DFT results

the potassium tin sulfide K₄SnS₄ in P4̄3m, cubic (+1.5% equibiaxial strain in (001)) was studied in GGA-PBE (remark: doubtful), where its hole effective mass mh* harmonically averaged over directions equals 6.223 mₑ.

SiO₂ in P6₂22, hexagonal (under uniaxial strain of +2% in the [0001] direction) was studied in GGA-PBEsol, where its theoretical direct band gap equals 5.640 eV. Measurements on unstrained SiO2 (P42/mnm) find an optical gap of 8.75 eV (single crystal, 290 K, optical absorption threshold).

the indium aluminum arsenide In₆AlAs₇ in I4̄m2, tetragonal (under uniaxial strain of -4.5% in the [110] direction) was studied in GGA-PBEsol, where its E_strain equals 8.235 meV per atom and its tension-positive uniaxial stress equals -2.021 GPa.

Within PBE0, the copper gallium selenide CuGa₅Se₈ in P4̄2m, tetragonal is found to have a theoretical band gap of 2.24 eV.

Within GGA-PBEsol, L10 NiCu in P4/mmm is found to have a lowest optical-branch frequency at the BZ center (negative for an imaginary mode) of 202.5 cm-1.

Within GGA-PBE, ordered GeZr₀.₅Ti₀.₅O₃ in Fm3̄m, cubic is found to have a theoretical direct band gap of 1.653 eV.

Ge₂SbAsTe₅ in P3m1, trigonal was studied in HSE06@PBE, where its theoretical band gap equals 0.39 eV.

the magnesium zinc oxide MgZn₂O₃ in P3m1, trigonal (-0.75% equibiaxial strain in (0001)) was studied in vdW-DF-cx, where its lowest optical-branch frequency at the BZ center (negative for an imaginary mode) equals 86.23 cm-1.